When trigonal Zn2HgSeTe2 in P3m1 is calculated with DFT (PBEsol), the enthalpy of formation is -0.32 eV per atom. We ran PET-MAD-S 1.6 (machine-learned potential) on orthorhombic Pb3Ga5 in C222 and found that its enthalpy of formation is 0.13 eV per atom. We ran PET-MAD-S 1.6+D3(BJ) (machine-learned potential) on monoclinic In4GaPSb4 in Cm and found that its lowest Γ-point phonon frequency excluding acoustic modes (imaginary reported as negative) is 40.08 1/cm. When hexagonal WSSe in P-6m2 is calculated with optB88-vdW, the average volume per atom is 19.8 Å³ per atom. When tetragonal ordered AlP0.5Sb0.5 in P-4m2 is calculated with SevenNet-l3i5 (machine-learned potential), the average volume per atom is 25.4 Å³ per atom. When cubic CaSe (calcium monoselenide) in Fm-3m (in the CaS lattice) is calculated with revPBE+D3(BJ), the calculated band-gap energy is 1.82 eV. Experimentally, unstrained CaSe (Fm-3m) has a band gap of 3.85 eV. When a two-dimensional structure of TiVSnS6 is calculated with DFT (PBEsol), the density of states N(E) averaged over approximately EF ± 0.2 eV is 0.452 states/eV per atom. When CdSnSTe in P4/mmm is calculated with DFT (PBE), the density of states N(E) averaged over approximately EF ± 0.2 eV is 0.174 states/eV per atom and the mean magnitude of the group velocity on the Fermi surface is 7.397 10⁵ m/s. When BaCaTi2O6 in Fm-3m (+1.2% biaxial strain in the (001) plane) is calculated with DFT (PBEsol) (remark: doubtful), the direction-averaged hole mass mh (harmonic mean) is 1.122 mₑ. We ran MACE-MPA-0 (machine-learned potential) on orthorhombic HfTaNb2C4 in Cmmm and found that its shear modulus (VRH average) is 204.5 GPa, its Young's modulus E in the Hill approximation is 508.9 GPa, its Poisson's ratio (Hill) is 0.244, its longitudinal sound velocity vl (polycrystalline) is 7.541 km/s, its isotropic aggregate VS is 4.386 km/s and its θD from the mean sound velocity is 640.3 K. When monoclinic Sc5InN6 in C2/m (under biaxial strain of -0.8% in the (001) plane) is calculated with DFT (PBE), the calculated band-gap energy is 0.63 eV. When RuAuGe2 in Pmn21 is calculated with RPBE, the density of states N(E) averaged over approximately EF ± 0.2 eV is 0.320 states/eV per atom. We ran DFT (PBEsol) on orthorhombic TaNb2CN2 in Imm2 (under biaxial strain of +3% in the (001) plane) and found that its average volume per atom is 11.1 Å³ per atom. We ran r2SCAN+D4 on Sb2S3 in R-3m (+0.75% biaxial strain in the (0001) plane) and found that its E_strained − E_unstrained is 0.939 meV atom⁻¹ and its direction-averaged in-plane stress σip (positive for tension) is 0.843 GPa. When cubic Fe (elemental iron) in Fm-3m is calculated with WC, the density of states N(E) averaged over approximately EF ± 0.2 eV is 1.548 states/eV per atom and the mean magnitude of the group velocity on the Fermi surface is 3.899 10⁵ m/s. We ran DFT (PBE) on W2GeSiO8 in Pmmm (+4.5% shear strain between [001] and [100]) and found that its density of states N(E) averaged over approximately EF ± 0.4 eV is 0.329 states/eV per atom, its E_strained − E_unstrained is 8.843 meV atom⁻¹ and its shear component of the stress tensor is 6.054 GPa. When tetragonal ordered Cs0.5Rb0.5H in P4/mmm is calculated with DFT (PBE), the average volume per atom is 30.7 Å³ per atom. When Ta2O5 in I4/mmm is calculated with RPBE, the relative energy vs. the Cmmm polymorph is 76.78 meV atom⁻¹. When trigonal Ga2AlP3 in P3m1 (under uniaxial strain of +2.4% in the [1-100] direction, other dimensions fixed) is calculated with HSE06@PBE, the calculated minimum direct band gap is 2.520 eV. When monoclinic ordered Na0.5Li0.5C in C2/c (under biaxial strain of +0.75% in the (001) plane) is calculated with rev-vdW-DF2, the calculated band-gap energy is 3.58 eV. We ran PET-OMat-S (machine-learned potential) on Al13Os4 in C2/m (+1.5% uniaxial strain along [100]) and found that its E_strained − E_unstrained is 2.025 meV atom⁻¹ and its uniaxial stress (tension positive) is 2.727 GPa. When hexagonal InGaO3 in P63/mmc (at a pressure of 3 GPa) is calculated with HSE06@PBE, the calculated band-gap energy is 3.27 eV. In the lab, InGaO3 (β-Ga2O3 type, C2/m) at ambient pressure shows a band gap of 3.3 eV (approximate). When tetragonal GeBiSbS4 in I-4m2 (at a pressure of 8 GPa) is calculated with DFT (PBEsol), the relative volume change is -9.598 %. We ran HSE06@PBE on wurtzite BeO in P63mc (-1.5% uniaxial strain along [0001]) and found that its calculated minimum direct band gap is 9.547 eV. Measurements on unstrained BeO (wurtzite, P63mc) find a band gap of 10.63 eV (77 K, direct). When alpha-thallium metal is calculated with DFT (PBEsol), the density of states N(E) averaged over approximately EF ± 0.2 eV is 0.409 states/eV per atom, the shear modulus (VRH average) is 6.30 GPa, the Young's modulus E in the Hill approximation is 17.85 GPa, the single-crystal elastic constant C11 is 39.80 GPa, the single-crystal elastic constant C12 is 34.13 GPa and the single-crystal elastic constant C13 is 30.06 GPa. When Tl (P63/mmc) is measured, the shear modulus is 2.8 GPa (hexagonal), the Young's modulus is 8.27 GPa, the C11 is 40.8 GPa (single crystal, 300 K), the C12 is 35.4 GPa (alpha, hcp, single crystal, 295 K, adiabatic) and the C13 is 29 GPa (single crystal, 300 K, ultrasonic pulse-echo). When AuBe5-type ZrNi5 in F-43m (-2.4% biaxial strain in the (111) plane) is calculated with PET-OMat-S (machine-learned potential), the E_strained − E_unstrained is 15.86 meV atom⁻¹ and the direction-averaged in-plane stress σip (positive for tension) is -8.855 GPa. When monoclinic YSc4N5 in C2/m is calculated with r2SCAN meta-GGA, the calculated band-gap energy is 0.40 eV. We ran DFT (PBE) on rhombohedral PbCdSe2 in R-3m and found that its θD from the mean sound velocity is 189.1 K. We ran DFT (PBEsol) on hexagonal Hf3Pt in P63/mmc (at a pressure of 10 GPa) and found that its density of states N(E) averaged over approximately EF ± 0.2 eV is 0.934 states/eV per atom. When orthorhombic AgMg2GaSe4 in Pmn21 is calculated with DFT-LDA, the calculated band-gap energy is 1.41 eV. We ran MACE-MPA-0+D3(BJ) (machine-learned potential) on LaZrNO2 in Pmma and found that its average volume per atom is 14.4 Å³ per atom. When elpasolite Cs2NaLuCl6 in Fm-3m is calculated with DFT (PBEsol), the lowest Γ-point phonon frequency excluding acoustic modes (imaginary reported as negative) is 12.45 1/cm, the mean clamped-ion dielectric constant is 2.880, the polarization-averaged long-wavelength refractive index is 1.697 and the birefringence Δn (ne − no) is 0.000.